Q: What does rSCAN give for cubic Cu3V (Pm-3m, cubic)?
A: The volume is 12.6 Å³ per atom.

Q: What does G0W0+BSE give for α-strontium metasilicate?
A: The refractive index at 589 nm with excitons is 1.682.
Experiment gives it a refractive index of 1.637 (at 589 nm, along c).

Task: estimate the DD-r2SCANH result for MnAlF5 (Immm).
Answer: largest spin moment on one atom 4.463 μB
In the lab, MnAlF5 (phase not stated) shows an ordered moment of 4.05 μB (for Mn, 1.2 K).

Task: estimate the DFT-PBEsol result for tetragonal CoTa4Si (I422, tetragonal) (-1.6% [110] uniaxial strain).
Answer: density of states within about 0.2 eV of the Fermi level 0.871 states/eV per atom, energy relative to the unstrained cell 3.828 meV/atom and uniaxial stress, positive in tension -5.094 GPa

Task: estimate the mBEEF result for Sr2ScAg3 (P4/mmm).
Answer: density of states within about 0.2 eV of the Fermi level 0.776 states/eV per atom

Task: estimate the hybrid DFT (HSE06) result for tetragonal GaInCu2S4 (I-4, tetragonal) (under +5.4% shear between [001] and [110]).
Answer: computed band gap 1.62 eV

Q: What does DFT (r2SCAN) give for tetragonal AlAs (aluminium arsenide) (P42/mnm, tetragonal)?
A: The computed band gap is 1.78 eV.
Experiment gives AlAs (F-43m) a band gap of 2.2 eV (0 K).

Q: What does DFT-PBEsol give for 10H-zinc(II) sulfide?
A: The volume is 19.2 Å³ per atom.
Experiment gives it a volume of 19.76 Å³/atom (10-layer polytype, diffraction).

Q: What does hybrid DFT (HSE06) give for tetragonal PtGdLiGe2 (I-4m2, tetragonal)?
A: The energy of formation is -0.89 eV per atom.

Task: estimate the PET-MAD-S 1.6 (machine-learned potential) result for cubic V6SiAs (Pm-3, cubic).
Answer: energy of formation -0.52 eV per atom

Task: estimate the r2SCAN+SOC result for monoclinic In5Br3I2 (C2/m, monoclinic) (remark: doubtful: it includes the strain energy of another functional's geometry).
Answer: energy of formation -0.72 eV per atom

Task: estimate the hybrid DFT (HSE06) result for monoclinic SrLiNaBr4 (Cm, monoclinic) (P = 1 GPa).
Answer: lowest optical phonon at the zone centre (negative if imaginary) 31.23 cm⁻¹

Task: estimate the DFT (r2SCAN) result for orthorhombic Pt2PdSrO6 (Cmmm, orthorhombic) (biaxially strained by +1.5% in the (100) plane).
Answer: volume 12.5 Å³ per atom

Q: What does DFT (r2SCAN) give for tetragonal CuRhAg2 (P4mm, tetragonal)?
A: The net moment is 0.18 μB per atom.

Q: What does r2SCAN+rVV10 give for monoclinic TlWOBr4 (C2/m, monoclinic) (biaxially strained by +0.8% in the (100) plane)?
A: The density of states within about 0.2 eV of the Fermi level is 0.864 states/eV per atom, the energy relative to the unstrained cell is 1.559 meV/atom and the mean in-plane stress, positive in tension is 1.172 GPa.

Q: What does DFT-PBEsol give for Nb5Mo3 (P4/mmm)?
A: The elastic constant C33 is 354.9 GPa, the elastic constant C44 is 48.52 GPa, the Poisson's ratio (Hill average) is 0.356, the longitudinal speed of sound in a polycrystal is 5.731 km/s, the transverse speed of sound in a polycrystal is 2.713 km/s and the elastic Debye temperature is 356.4 K.